Simulation summary

| compound | space group | case | theory | result | expt. |
|---|---|---|---|---|---|
| Ca6W2N6O | R-3, no. 148 | - | PBEsol | onset of strong absorption (10 per μm) 1.663 eV; reflectance at 589 nm 26.59 %; refractive index at 589 nm 2.818; extinction coefficient at 589 nm 0.882; refractive index at 193 nm 1.790; extinction coefficient at 193 nm 1.360 | - |
| HfTaTeSSe2 | Pm | - | r2SCAN+rVV10 | calculated band gap 0.00 eV | - |
| Mo2ReS4Se2 | Cm | -1.5% biaxial strain in the (001) plane | rev-vdW-DF2 | energy relative to the unstrained cell 3.264 meV/atom; mean in-plane stress, positive in tension -1.862 GPa | - |
| PbBiPO6 | P312, no. 149 | - | PBEsol | volume 13.6 Å³ per atom | - |
| B6P3AsSb2 | P3m1, no. 156 | - | PET-MAD-S 1.6 (machine-learned potential) | shear modulus (Hill average) 116.0 GPa; Young's modulus (Hill average) 272.8 GPa; elastic constant C11 305.2 GPa; elastic constant C12 66.97 GPa; elastic constant C13 42.01 GPa; elastic constant C33 350.6 GPa | - |
| 1T-HfSe2 | - | +1.12% shear, axes [11-20] and [1-100] | rev-vdW-DF2 | energy relative to the unstrained cell 0.459 meV/atom; shear stress 0.533 GPa | - |
| CCl3F3Si | C2/m, no. 12 | - | HSE06+D3 | volume 22.0 Å³ per atom | volume = 21.24 Å³/atom (diffraction) |
| epsilon-FeSi | P213, no. 198 | (110) plane strained biaxially by -1.5% | N12 | volume 10.7 Å³ per atom | - |